Computed values

* Pb2CuWO6 in I4/m, +2% uniaxial strain along [001]: DFT (PBEsol) volume 13 Å³ per atom
* CoIrNi2Si8 in R-3m, -1% uniaxial strain along [0001]: PET-OMAD-S (machine-learned potential) volume 13 Å³ per atom
* CrTiC2 in R-3m: SevenNet-0 (machine-learned potential) volume 9 Å³ per atom
* ordered Hf0.5Zr0.5F4 in P2: PBE+D3(BJ) volume 12 Å³ per atom
* La2LuAl3O9 in P-3m1: MACE-MPA-0 (machine-learned potential) volume 11 Å³ per atom
* WZ InP: DFT (PBEsol) volume 25 Å³ per atom [experiment: InP (F-43m): volume = 25.41 Å³/atom (diffraction)]
* NaAu2Ag2P4 in P-3m1: DFT (PBEsol) volume 21 Å³ per atom
* PbZnTe2 in P6_3mc: DFT (PBE) volume 38 Å³ per atom